ordered In0.5Al0.5P0.75As0.25 (#25) by WC -> calculated smallest direct gap 1.368 eV
cubic perovskite silver tantalate by PBE -> calculated smallest direct gap 2.288 eV
Ca2ZrSnO6 (#123) by GW (G0W0@PBE) -> calculated smallest direct gap 4.391 eV
SiC (carborundum) (#156), P = 4.5 GPa by PBE0@PBE -> calculated smallest direct gap 4.568 eV [measured: SiC (cubic, F-43m) at ambient pressure: smallest direct gap = 6.0 eV (300 K)]
cubic zinc-blende aluminium nitride, lattice parameters set to GaN values by HSE06 -> calculated smallest direct gap 4.746 eV [measured: AlN (F-43m): smallest direct gap = 5.93 eV (film, spectroscopic ellipsometry)]
alpha-trigermanium tetranitride by PBEsol -> calculated smallest direct gap 2.232 eV
Hf2ZrGeO8 (#25), lattice parameters set to Hf2ZrNbO8 values by PBEsol -> calculated smallest direct gap 0.845 eV
RbH (rubidium hydride) (#225), lattice parameters set to KH values by HSE06 -> calculated smallest direct gap 3.726 eV